Computed values

Q: What does r2SCAN give for tungsten titanium molybdenum oxide (W2TiMoO8) [Cm]?
A: The density of states within about 0.4 eV of the Fermi level is 0.281 states/eV per atom.

Q: What does PBEsol give for iridium nickel silicide (IrNiSi2) [Pmm2]?
A: The density of states within about 0.4 eV of the Fermi level is 0.312 states/eV per atom.

Q: What does TPSS give for the Y-Mn-Sn compound YMn6Sn6 [P6/mmm]?
A: The density of states within about 0.4 eV of the Fermi level is 0.534 states/eV per atom, the spin polarisation near the Fermi level is -20.74 % and the largest spin moment on one atom is 2.347 μB.
When YMn6Sn6 (P6/mmm) is measured, the ordered moment is 2.15 μB (powder, for Mn, 2 K, neutron diffraction).

Task: estimate the PBEsol+D3(BJ) result for Sn substituting for Al in GaAlPSb [R3m] (1 in 7).
Answer: density of states within about 0.4 eV of the Fermi level 0.131 states/eV per atom

Q: What does r2SCAN give for P-site As in ordered Ta0.5Nb0.5P [Imm2] (25% As)?
A: The density of states within about 0.4 eV of the Fermi level is 0.207 states/eV per atom.

Q: What does LDA give for HfTa3Si4 [Pmm2]?
A: The density of states within about 0.4 eV of the Fermi level is 0.491 states/eV per atom.

Q: What does WC give for niobium titanium nitride (Nb3TiN4) [P-6m2]?
A: The density of states within about 0.4 eV of the Fermi level is 0.365 states/eV per atom.

Task: estimate the r2SCAN result for Nb substituting for Mo (site 1 of 2) in δ-MoN [P63mc] (1 in 16).
Answer: density of states within about 0.4 eV of the Fermi level 0.389 states/eV per atom

Q: What does vdW-DF-cx give for a neutral Ga monovacancy in MAX-phase GaTi2C (32-atom cell)?
A: The density of states within about 0.4 eV of the Fermi level is 0.468 states/eV per atom.

Task: estimate the r2SCAN result for RbCd4As3 [R-3m].
Answer: density of states within about 0.4 eV of the Fermi level 0.045 states/eV per atom

Q: What does PBE give for Cr-site In in strontium chromium nitride (Sr3CrN3) [P63/m] (1 in 4)?
A: The density of states within about 0.4 eV of the Fermi level is 0.203 states/eV per atom, the spin polarisation near the Fermi level is 12.59 %, the net spin moment of the cell is 0.963 μB and the largest spin moment on one atom is 0.059 μB.

Q: What does PBEsol give for B2 FeTi?
A: The density of states within about 0.4 eV of the Fermi level is 0.405 states/eV per atom.